First-principles data

crystal  space group  system  theory  result  expt.
15R-zinc(II) sulfide  R3m  -0.75% uniaxial strain along [0001]  Stillinger-Weber (force field)  volume 19.7 Å³ per atom  unstrained ZnS (15-layer polytype, R3m): volume 19.85 Å³/atom (diffraction)
Ag3CrH6  C2/m  -  GAM  largest spin moment on one atom 3.187 μB  -